Ge4SiC3 (P3m1)
functional: rev-vdW-DF2
lattice parameter along the a axis: 3.251 Å
c-axis length: 13.00 Å
volumetric mass density: 4.949 g/cc
mean nearest-neighbor separation: 1.990 Å

Al2NP (P-4m2)
functional: PET-MAD-S 1.6 (machine-learned potential)
Voigt–Reuss–Hill shear modulus: 67.77 GPa
Young's modulus (Voigt–Reuss–Hill average): 174.0 GPa
elastic stiffness c11: 240.2 GPa
elastic stiffness c12: 63.22 GPa
elastic stiffness c13: 112.1 GPa
elastic stiffness c33: 158.0 GPa

ZnSiN2 (P3m1)
functional: PBEsol
elastic stiffness c33: 401.5 GPa
elastic stiffness c44: 73.01 GPa
Voigt-Reuss-Hill Poisson ratio ν_VRH: 0.281
longitudinal wave speed c_L in a polycrystal: 8.005 km/s
transverse sound velocity v_t of the polycrystalline aggregate: 4.421 km/s
Debye temperature from elastic constants: 670.8 K

CdZnS2 (P-4m2), same cell size and shape as CdZnSe2
functional: r2SCAN
harmonic mean of the directional hole effective masses: 0.361 mₑ

Pb5S3Te2 (I-4m2)
functional: PBE
volumetric mass density: 5.607 g/cc
mean nearest-neighbor separation: 2.964 Å
lattice parameter along the a axis: 4.924 Å
c-axis length: 33.90 Å
average nearest-neighbor distance at the 4-coordinate Pb site: 2.995 Å

Fe3C (Pnma), (100) in-plane biaxial strain of -0.75%
functional: PBEsol
volume: 9.0 Å^3/atom
expt.: unstrained Fe3C (Pnma): volume = 9.68 Å³/atom (160 K, diffraction)

CsCl (Pm-3m), same cell size and shape as CsBr
functional: GW (G₀W₀@LDA)
calculated E_gap: 7.04 eV
expt.: unstrained CsCl (CsCl type, Pm-3m): band gap = 8.3 eV (mostly low-temperature values)

RuFe (R-3m)
functional: vdW-DF2
remark: not the ground state
density of states N(E) averaged over approximately E_F ± 0.2 eV: 1.161 states/eV per atom
Fermi-surface average of v_F: 4.100 10⁵ m/s
degree of spin polarisation around E_F: -5.21 %
maximum local spin moment: 2.237 μB

Pb6S3Se2Te (P2/m), -2% uniaxial strain along [100]
functional: PET-OMat-S (machine-learned potential)
energy relative to the unstrained structure: 1.598 meV atom⁻¹
uniaxial stress (tension positive): -0.855 GPa

Sr3ReH7 (P63/mmc), -1.5% uniaxial strain along [0001]
functional: AM05
electron band mass: 0.91 mₑ

Pd2AgAu (Fm-3m)
functional: PBEsol
remark: without LO-TO splitting
highest optical phonon frequency at Γ: 185 cm^-1

Ni8Ge3Si5 (Cm), -0.8% uniaxial strain along [010]
functional: PET-OMat-S (machine-learned potential)
volume: 12.7 Å^3/atom

Nb2SSe3 (P3m1)
functional: PBE+D3(BJ)
density of states N(E) averaged over approximately E_F ± 0.2 eV: 0.867 states/eV per atom

GeSiCSn (R3m)
functional: PBE
remark: doubtful: it includes the strain energy of another functional's geometry
formation energy: 0.39 eV per atom

Mg5CdO6 (P2/m)
functional: PBE
electron band mass: 0.31 mₑ

GaAl2N2As (Imm2)
functional: PBE
K_0: 124 GPa

Pb2ZrTiO6 (Pmm2)
functional: r2SCAN
remark: doubtful: it includes the strain energy of another functional's geometry
formation energy: -2.67 eV per atom

SnGe7 (P3m1)
functional: PBEsol
formation energy: 0.04 eV per atom

ZrSi2 (Cmcm), -1% biaxial strain in the (001) plane
functional: vdW-DF2
calculated E_gap: 0.00 eV
expt.: unstrained ZrSi2 (Cmcm): band gap = 0 eV (metallic, no gap)

MoSSe, 2D sheet, isotropic in-plane strain of +6%
functional: r2SCAN
remark: doubtful
CBM depth below vacuum: 4.88 eV

MnFe3 (P4/mmm)
functional: MEAM (force field)
volume: 11.8 Å^3/atom

Co6PdGaN2 (P4/mmm), [110]–[001] shear strain: +1.5%
functional: PBEsol
mean nearest-neighbor separation: 2.000 Å
distance from gallium to the closest atom in its first coordination shell: 2.551 Å
distance from Ga to its farthest first-shell neighbor: 2.624 Å

tetragonal InTe, [001]–[100] shear strain: +4.5%
functional: PBE
energy relative to the unstrained structure: 2.449 meV atom⁻¹
τ: 0.521 GPa

SbI3, sheet
functional: LDA
lowest q = 0 optical phonon frequency ν_opt (minus sign if imaginary): 30.52 cm^-1